DFT results

compound & symmetry & case & theory & result & observed \\
\hline
NiAgGa4 & P4/mmm & -2% uniaxial strain along [001] & r²SCAN & density of states within about 0.2 eV of the Fermi energy 0.325 states/eV per atom; uniaxial stress (tension positive) -0.994 GPa & - \\
cubic TaCoNiPt & F-43m & - & HSE & lowest zone-center optical phonon frequency (negative if imaginary) 112.5 cm^-1 & - \\
Sc6As4TeS & C2/m & -2% uniaxial strain along [001] & GGA-PBEsol & density of states within about 0.4 eV of the Fermi energy 0.338 states/eV per atom; elastic strain energy 3.401 meV per atom; uniaxial stress (tension positive) -2.646 GPa & - \\
monoclinic Ta$_{5}$S$_{8}$ & C2/m & at 4.5 GPa & r2SCAN+D3(BJ) & cell parameter a 24.75 Å; b-axis lattice constant 3.220 Å; c 5.679 Å; ρ 8.723 g/cm³; mean NN distance 2.430 Å; minimum distance from S to its nearest neighbors 2.404 Å & - \\
Ca3MgC4N8 & R-3m & - & HSE & ΔE$_{f}$ -0.83 eV/atom & - \\
tetragonal Cu$_{2}$CdSiS$_{4}$ & I-42m & - & PET-OMAD-S (machine-learned potential) & lowest zone-center optical phonon frequency (negative if imaginary) 61.02 cm^-1 & - \\
defect chalcopyrite manganese selenogallate & - & spins 90° spiral & GGA-PBEsol & mean NN distance 2.433 Å & - \\
tetragonal Ti$_{2}$Cr & I4/mmm & - & LDA & average volume per atom 14.0 Å3/atom & - \\
orthorhombic YScNb$_{2}$Si$_{2}$ & Ima2 & - & HSE & theoretical energy gap 0.00 eV & - \\
cubic NbCo$_{2}$Pt & Fm-3m & - & GGA-PBEsol & density of states within about 0.2 eV of the Fermi energy 1.352 states/eV per atom; mean Fermi speed 2.143 10⁵ m/s; spin polarization P close to the Fermi level -58.27 %; largest local magnetic moment (spin contribution) 0.535 μB & - \\
PtCoNiSi6 & Imm2 & - & MACE-MPA-0 (machine-learned potential) & ΔE$_{f}$ -0.42 eV/atom & - \\
monoclinic SrVO$_{3}$ & P2$_{1}$/m & - & GGA-PBEsol & average volume per atom 14.9 Å3/atom & SrVO3 (Pm-3m): volume 11.33 Å³/atom (diffraction) \\